Computed values

Pb₂FeO₂F₂ in I4/mmm by PBEsol+SOC → magnetic moment 0.49 μB per atom
HfSi in Cmcm by HSE06 → volume 16.9 Å³ per atom; vs measured: HfSi (Pnma): volume 16.97 Å³/atom (diffraction)
intermetallic BaPdZn₂ in R3̄m by r2SCAN → lowest optical phonon at the zone centre (negative if imaginary) 52.23 cm⁻¹, resistivity from phonons at 300 K (in the basal plane) 23.24 μΩ cm, resistivity from phonons at 300 K (along c) 104.9 μΩ cm, electron-phonon coupling constant λ 0.603, electrons' mean free path at 300 K 5.248 nm
CdZn3Se3Te in R3m by LDA → volume 24.2 Å³ per atom
Hf2TiN in Immm by PBEsol+DMFT → largest lasting moment of a d shell in the paramagnet 0.096 μB, largest instantaneous moment of a d shell 1.548 μB, mass enhancement of the quasiparticles 1.094
gallium antimonide (GaSb) in R3̄m, +2% uniaxial strain along [0001], other dimensions held by HSE12s → calculated smallest direct gap 0.515 eV; vs measured: unstrained GaSb (sphalerite, F-43m): band gap 0.72 eV
NaLaBi2O6 in R3 by r2SCAN → volume 15.4 Å³ per atom
Ti2Co3Al in R-3m by PET-OMat-S (machine-learned potential) → shear modulus (Hill average) 84.17 GPa, Young's modulus (Hill average) 217.0 GPa, elastic constant C11 313.1 GPa, elastic constant C12 88.75 GPa, elastic constant C13 114.4 GPa, elastic constant C33 279.6 GPa